Computed values

a learned potential, which relaxed it where DFT didn't run on Tl10Cu2O7 (space group C2/m) finished: equilibrium volume predicted by a machine-learned interatomic potential = 25.17 Å³ per atom, formation energy (MLIP relaxation, no DFT) = -0.534 eV atom⁻¹, E_hull (ML potential only, no DFT relaxation) = 92 meV per atom
r²SCAN run on GdPt2Ge2 (space group C2/m) finished: maximum local magnetic moment = 7.09 Bohr magnetons, saturation magnetisation μ_0M_s = 0.00 T, magnitude of the spin polarisation of the Fermi-level density of states = 0.0 %, min(E_non-FM) − EFM = -7 meV per magnetic atom
HSEsol run on K2NaInAs2 (space group Ibam) finished: calculated smallest direct band-gap energy Eg,dir = 1.35 eV, theoretical density = 3.54 g cm⁻³, energy relative to competing phases = 6 meV per atom [experimental value: K2NaInAs2 (orthorhombic): density = 3.461 g/cm³ (calculated from X-ray cell)]
HSE06 run on Cs2SnGeCl6 (space group Fm-3m) finished: cell volume per atom = 32.4 Å³ per atom
r²SCAN run on LiGeBO4 (space group I-4) finished: theoretical density = 3.66 g cm⁻³, energy relative to competing phases = -10 meV per atom, E_coh = 5.51 eV atom⁻¹
r²SCAN run on LiNbTeO6 (space group R3) finished: modulus of rigidity = 103 GPa, E-modulus = 240 GPa
r2SCAN+U run on MnP2O5F2 (space group C2) finished: formation energy = -2.53 eV atom⁻¹
r2SCAN+U run on Li2CoCrO4 (space group R-3m) finished: cell volume per atom = 8.4 Å³ per atom
PBEsol+U+V run on O'3-NaNiO2 (space group C2/m), element: Ni finished: average Hubbard interaction ⟨U⟩ by the linear-response (LR) method = 9.01 eV, average intersite interaction V with the ligands from linear-response theory = 1.04 eV, d-orbital contribution to the valence band maximum from PBEsol+U+V = 14 %
r2SCAN+U run on KNa2MnF6 (space group P-3) finished: theoretical density = 3.12 g cm⁻³, energy relative to competing phases = 83 meV per atom
PBE run on GdBi2O4I (space group P4/mmm) finished: formation energy = -1.88 eV atom⁻¹
r2SCAN+rVV10 run on manganese disulfide (MnS2) (space group R-3m) finished: cell volume per atom = 20.1 Å³ per atom [experimental value: MnS2 (Pa-3): volume = 18.76 Å³/atom (diffraction)]
the RPA on the volume (on PBEsol's orbitals) run on Mg3PoSe2 (space group I-4m2) finished: V0 (RPA) = 29.11 Å³ per atom
r²SCAN run on WFeB2 (space group Pnma) finished: cell volume per atom = 9.2 Å³ per atom
r2SCAN+U run on MnMoO4F2 (space group P1) finished: modulus of rigidity = 62.7 GPa, E-modulus = 135 GPa
r2SCAN+rVV10 run on RbPdTe (space group P4/nmm) finished: cell volume per atom = 29.6 Å³ per atom